As measured, CaSiO3 (pseudowollastonite (triclinic), P-1) has a density of 2.899 g/cm³ (298 K). DFT-r2SCAN predicts that tetragonal calcium metasilicate perovskite [I4/mcm, no. 140] has a density of 4.24 g/cm³, an energy relative to competing phases of 194 meV per atom and a cohesive energy of the solid of 6.14 eV/atom.
DFT-r2SCAN gives tetragonal Sr2HgCd [P4/mmm, no. 123] a cell volume per atom of 32 Å³/atom.
DFT-r2SCAN predicts that tetragonal RbCdIn2P3 [P4_2/mmc, no. 131] has a density of 4.41 g/cm³, an energy relative to competing phases of 26 meV per atom and a cohesive energy of the solid of 2.78 eV/atom.
When SrMoO4 (I41/a) is measured, the volume is 14.55 Å³/atom (diffraction). DFT-r2SCAN predicts that SrMoO4 [P-4] has a cell volume per atom of 15 Å³/atom.
r2SCAN+U predicts that KCrCl3 [Cc] has a magnetization M of 0.0 μB per atom.
DFT-r2SCAN gives tetragonal magnesium nitride chloride [I-42d, no. 122] an E_f of -1.3 eV/atom.
HSEsol predicts that tetragonal KMg2AlS4 [I-42m, no. 121] has a computed band gap of 3.9 eV.
r2SCAN+rVV10 predicts that K3Rh8Sb8 [I4/mmm] has a magnetization M of 0.0 μB per atom.
HSE06 with 35% exact exchange predicts that cubic Rb2CuInCl6 [Fm-3m, no. 225] (share: 35) has an energy gap Eg from HSE06 with a mixing parameter of 35% of 1.93 eV.
DFT-HSE06 predicts that monoclinic TlCuAu2S2 [C2/m, no. 12] has a computed smallest valence-to-conduction band separation at the same k-point of 1.96 eV, a density of 7.09 g/cm³ and an energy relative to competing phases of -1 meV per atom.
DFT-r2SCAN predicts that cubic Li2Hg3 [I2_13, no. 199] has a magnetization M of 0.0 μB per atom.
r2SCAN+rVV10 gives delafossite silver aluminum oxide [R-3m, no. 166] a magnetization M of 0.0 μB per atom.
r2SCAN+U gives monoclinic K3YCr2O6 [C2/m, no. 12] (remark: the magnetic order is undecided) a largest atom-resolved magnetic moment of 2.52 μ_B, a magnetic polarization J of 0.44 T and an energy of the lowest non-ferromagnetic order relative to the ferromagnetic state of 0.0 meV per magnetic atom.
HSE06+D3 predicts that monoclinic Pt2IBr3 [Cc, no. 9] has a magnetization M of 0.0 μB per atom.
HSEsol gives orthorhombic LaAgSe2 [Amm2, no. 38] a computed band gap of 0.0 eV.
DFT-r2SCAN predicts that orthorhombic CeBeN2 [Cmcm, no. 63] has a density of 6.73 g/cm³ and a cohesive energy of the solid of 5.75 eV/atom.
DFT-r2SCAN predicts that trigonal LaMg2FeH8 [P-3m1, no. 164] has a computed band gap of 0.0 eV.
DFT-r2SCAN gives monoclinic TiMoF6 [P2_1/c, no. 14] a computed band gap of 0.6 eV.
r2SCAN+rVV10 predicts that trigonal LiLuS2 [P-3m1, no. 164] has a density of 5.28 g/cm³, an energy relative to competing phases of 47 meV per atom and a cohesive energy of the solid of 5.15 eV/atom.
DFT-r2SCAN gives orthorhombic ZrAu4 [Pnma, no. 62] an E_f of -0.5 eV/atom.
r2SCAN+U gives LiVMoO6 [Cm] a density of 3.97 g/cm³ and an energy relative to competing phases of 11 meV per atom.
DFT-HSE06 predicts that BaPbTiO4 [P21] has a computed band gap of 4.3 eV.
DFT-r2SCAN gives cubic RbLaTc2O6 [Fm-3m, no. 225] a cell volume per atom of 13 Å³/atom.
a test of r2SCAN's magnetic order (no splitting calculated) gives Li4MnH6 [Im-3m] a mean AM spin splitting at the HSE06 level of 0.000 eV.